DFT results

| crystal | space group | system | functional | remark | result | measured |
|---|---|---|---|---|---|---|
| orthorhombic vanadium cobalt silicide (VCoSi) | Pnma, orthorhombic | - | PET-OMat-S (machine-learned potential) | - | atomic volume 12.1 Å3/atom | volume 12.23 Å³/atom (293 K, diffraction) |
| tetragonal Mg$_{2}$SnSiN$_{4}$ | I-4, tetragonal | neutral vacancy on the magnesium sublattice (site 2 of 2), supercell of 40 atoms | DFT-PBE | - | average outward breathing displacement of the defect's nearest neighbours 0.212 Å; greatest distance moved by any host atom 0.213 Å | - |
| WSe2 | - | sheet | DFT-PBEsol | - | ionization potential 5.20 eV | - |
| Bi5SbTe9 | Cm | sheet, 1 layer | DFT (LDA) | - | ionization potential 5.45 eV | - |
| chalcopyrite copper thiogallate (110) | - | 3.8-Å-thick slab | DFT-PBEsol | - | ionization potential 5.79 eV | - |
| orthorhombic titanium vanadium germanide (TiVGe$_{2}$) | Imm2, orthorhombic | (100) slab, 4.8-Å-thick slab | DFT-PBE | - | workfunction 3.89 eV | - |
| cubic B$_{4}$SbP$_{3}$ | P-43m, cubic | neutral vacancy on the phosphorus sublattice, 32 atoms per supercell, pure elements as reference | PBE+D3 | doubtful: it includes the strain energy of another functional's geometry | defect formation enthalpy ΔH$_{f}$ 5.43 eV | - |
| B2 YRh | Pm-3m | - | DFT-PBE | - | density of states within about 0.2 eV of the Fermi energy 0.522 states/eV per atom | - |
| indium monophosphide (InP) | - | (110) slab, 10.5-Å-thick slab | HSE06@PBE | - | computed energy gap 1.66 eV | bulk InP (sphalerite, F-43m): band gap 1.3 eV |
| rhombohedral lutetium platinum bismuth antimonide (Lu$_{2}$Pt$_{2}$BiSb) | R3m, rhombohedral | - | PET-OMAD-S (machine-learned potential) | - | incompressibility 100 GPa | - |
| SnSi3C2Ge2 | Pmm2 | Sb substituting for Ge (2-fold site), under +3% of biaxial strain in the (001) plane (on the ordered crystal's own axes), 1 in 8 | DFT-r2SCAN | doubtful: it includes the strain energy of another functional's geometry | substitution energy 0.01 eV | - |
| rhombohedral Sn$_{4}$S$_{5}$Se$_{3}$ | R3m, rhombohedral | - | DFT-HSE06 | - | computed largest gap near E$_{F}$ 1.444 eV; computed HOMO-LUMO gap 1.444 eV | SnS1.25Se0.75 (alloy, P-3m1): optical gap 1.71 eV (300 K, piezoreflectance) |
| monoclinic GeSiO$_{4}$ | C2, monoclinic | neutral vacancy on the silicon sublattice, 36 atoms per supercell, pure elements as reference | DFT-PBEsol | - | defect formation enthalpy ΔH$_{f}$ 14.50 eV | - |
| monoclinic gallium aluminum arsenide (Ga$_{4}$AlAs$_{5}$) | Cm, monoclinic | - | PBE0@PBE | - | computed energy gap 1.68 eV | Al0.2Ga0.8As (alloy, F-43m): band gap 1.76 eV (film, low temperature, -400 mV bias, photocurrent onset) |
| cubic zirconium(IV) silicate (ZrSiO$_{4}$) | F-43m, cubic | (110) slab, 5.8-Å-thick slab | DFT-PBEsol | - | mean distance to the closest neighbouring atom 1.673 Å; film thickness measured between the outermost atomic centers 4.825 Å; minimum interatomic distance 1.542 Å | - |
| hexagonal Be$_{2}$YN$_{2}$Br (11-20) | P-6m2, hexagonal | 7.8-Å-thick slab | DFT-PBE | doubtful: the cells may differ in a second way, such as a distortion that only some of them made, so their differences needn't come from the stated change | E$_{surf}$ -0.09 J m-2 | - |